Q: What does vdW-DF-cx give for In₄BiN₃ (P4̄3m)?
A: The atomic volume is 20.6 A^3/atom.

Q: What does SevenNet-l3i5 (machine-learned potential) give for PtAsS (Pmn2₁)?
A: The atomic volume is 19.0 A^3/atom.

Task: estimate the DFT (r2SCAN) result for Mg₃V₂O₈ (Cmce) (-0.5% equibiaxial strain in (001)).
Answer: atomic volume 10.9 A^3/atom

Task: estimate the hybrid DFT (HSE06) result for L12 TiIr₃.
Answer: atomic volume 14.1 A^3/atom
When it is measured, the volume is 14.21 Å³/atom (diffraction).